Simulation summary

In the lab, YPtSb (F-43m) shows a band gap of 0.16 eV (high-temperature resistivity). At the HSE06 level, half-Heusler YPtSb shows a computed direct band gap of 1.018 eV.

At the HSE06 level, a 2D form of ZrS₂ (+2% uniaxial strain along a shortest lattice vector) shows a computed direct band gap of 2.489 eV.

According to PBE+D3(BJ), Ge₃SiO₈ (space group P2, #3) (+1.5% shear strain between [001] and [010]) has a computed direct band gap of 2.134 eV.

At the PBE level, HfZrO4 (space group Pmmn) (+2.4% biaxial strain in the (001) plane, other dimensions held) shows a computed direct band gap of 3.919 eV.

According to HSE06@PBE, YAlS₃ (space group R-3c, #167) has a computed direct band gap of 2.393 eV.

At the PBE level, LiAlHf₂O₆ (space group Pmm2, #25) shows a computed direct band gap of 2.736 eV.

According to LDA, VOF₃ (space group P2₁/c, #14) (+1.5% biaxial strain in the (010) plane) has a computed direct band gap of 3.290 eV.

According to PBE0@PBE, Ga₆P₂As₃Sb (space group Cm, #8) (+6.75% shear strain between [100] and [010]) (remark: doubtful: a single step from semilocal orbitals may not be sound here) has a computed direct band gap of 1.083 eV.

At the HSEsol level, Pb2TiSnO6 (space group I4mm) (+1.6% biaxial strain in the (001) plane) shows a computed direct band gap of 3.498 eV.

In experiments on unstrained ZnSe (wurtzite, P63mc), the band gap is 2.8 eV (0 K, direct). At the HSE06@PBE level, wurtzite ZnSe (space group P63mc) (+1% biaxial strain in the (0001) plane) shows a computed direct band gap of 2.408 eV.

At the HSE06@PBE level, HfZr3O8 (space group P-4m2) shows a computed direct band gap of 6.180 eV.

At the HSE06@PBE level, In₂GaAlN₄ (space group P3m1, #156) (at 6 GPa) shows a computed direct band gap of 1.710 eV.

In experiments on ZrTiO4 (alloy, Pbcn), the band gap is 3.65 eV (diffuse reflectance at room temperature). According to HSE06, ZrTiO₄ (space group P-4m2, #115) has a computed direct band gap of 3.876 eV.

According to PBE0@PBE, MgCdZn₂O₄ (space group P-42m, #111) has a computed direct band gap of 3.030 eV.

At the LDA level, Mo₂SSe₃ (space group P3m1, #156) (+3% shear strain between [1-100] and [11-20]) shows a computed direct band gap of 1.239 eV.

When unstrained GaAs (cubic, F-43m) is measured, the band gap is 1.4 eV (298 K). According to HSE06, WZ GaAs (+2.4% uniaxial strain along [11-20]) has a computed direct band gap of 0.760 eV.

According to PBEsol, RbMg2AsSe (space group I-4m2) (on the lattice of RbCd2AsSe) has a computed direct band gap of 0.868 eV.

Experiment gives unstrained Bi2O3 (β, tetragonal, P-421c) a band gap of 2.58 eV. According to PBEsol, α-Bi₂O₃ (space group P2₁/c, #14) (+3% biaxial strain in the (010) plane, other dimensions held) has a computed direct band gap of 2.496 eV.

At the GW (G0W0@PBE) level, CuAu-ordered AlGaAs2 (space group P-4m2) shows a computed direct band gap of 1.944 eV.

According to PBEsol, In₃AlP₃As (space group P3m1, #156) (-0.75% uniaxial strain along [0001]) has a computed direct band gap of 0.636 eV.

At the HSE06@PBE level, WMo₃Te₈ (space group Pmm2, #25) (+0.8% biaxial strain in the (010) plane) shows a computed direct band gap of 1.335 eV.

According to GW (G0W0@PBE), WMoSe₂Te₂ (space group P3m1, #156) (+0.75% uniaxial strain along [11-20]) has a computed direct band gap of 1.504 eV.

At the LDA level, ScInAlN₃ (space group Imm2, #44) (-1% uniaxial strain along [100]) shows a computed direct band gap of 1.824 eV.

According to HSE06@PBE, In3GaTeSe3 (space group P3m1) (-1% uniaxial strain along [0001]) has a computed direct band gap of 0.860 eV.